Calculated properties

HfGeSi4O12 [C2] (at 3 GPa) was studied in DFT (PBEsol), where its electron effective mass equals 0.59 m₀.

Li2Hg2Sn2Sb3As [Fmm2] was studied in SevenNet-l3i5 (machine-learned potential), where its V/N equals 29 Å^3/atom.

the calcium lead zirconium oxide CaPbZr2O6 [Pmm2] was studied in DFT (PBE), where its ΔHf equals -2.8 eV atom⁻¹.

Within DFT-LDA, LiAsF6 [R-3] (uniaxial strain ∥ [11-20]: -2%) is found to have a V/N of 10 Å^3/atom.

RuCoNi intermetallic [P21/m] was studied in DFT (PBEsol), where its magnetic moment equals 0.5 Bohr magnetons per atom.

the tin silicide SnSi5 [I-4m2] (uniaxial strain ∥ [100]: -2.4%) was studied in MACE-MPA-0 (machine-learned potential), where its V/N equals 22 Å^3/atom.

Within GW (G0W0@LDA), cubic SrTiO3 [Pm-3m] is found to have a calculated smallest valence-to-conduction band gap at the same k-point of 3.728 eV. In experiments on it, the smallest direct gap is 3.77 eV (cubic perovskite, single crystal, 300 K, spectroscopic ellipsometry).

Within PET-OMat-S (machine-learned potential), Ti2HfCN2 [P-3m1] (remark: without LO-TO splitting) is found to have a highest Γ-point phonon frequency of 624 1/cm.

Within GFN1-xTB (tight binding), W3ReS2Se6 [Pm] is found to have a DOS within ~0.4 eV of EF of 0.222 states/eV per atom, a Voigt–Reuss–Hill shear modulus of 29.79 GPa, a polycrystalline Young's modulus (Hill) of 75.20 GPa and an isotropic Poisson ratio (VRH) of 0.262.

the bismuth aluminum ruthenium oxide Bi2AlRuO6 [R3] was studied in DFT (PBEsol), where its magnetic moment equals 0.1 Bohr magnetons per atom.

Within DFT (PBEsol), FeCo3PdNi3 intermetallic [P-4m2] (uniaxial strain ∥ [001]: -2.4%) is found to have an a of 3.577 angstrom, a unit cell dimension c of 6.873 angstrom, a theoretical density of 9.725 g/cc, a mean nearest-neighbor separation of 2.452 angstrom, a shortest Co–neighbor distance in the first coordination shell of 2.423 angstrom and a d_max from Co to its first coordination shell of 2.539 angstrom.

Within DFT (PBEsol), Nb3CS2 [P-3m1] (at 9 GPa) is found to have a DOS within ~0.4 eV of EF of 0.666 states/eV per atom.

Within EAM (force field), Pd2Pt3 intermetallic [I4/mmm] is found to have a Voigt–Reuss–Hill shear modulus of 62.90 GPa, a polycrystalline Young's modulus (Hill) of 174.5 GPa, a single-crystal elastic constant C11 of 353.7 GPa, a single-crystal elastic constant C12 of 192.8 GPa, a single-crystal elastic constant C13 of 228.2 GPa and a single-crystal elastic constant C33 of 310.2 GPa.

Within HSE06@PBE, the indium gallium nitride InGa2N3 [P3m1] is found to have a calculated smallest valence-to-conduction band gap at the same k-point of 1.547 eV.

the hafnium zirconium oxide Hf3ZrO8 [Amm2] was studied in DFT (PBE), where its d_max from O to its first coordination shell equals 2.082 angstrom.

Within PET-MAD-S 1.6 (machine-learned potential), zinc-blende GaN [F-43m] (-1.5% uniaxial strain along [111]) is found to have a total energy per atom referenced to zero strain of 2.999 meV/atom and a uniaxial tensile stress (negative in compression) of -5.650 GPa.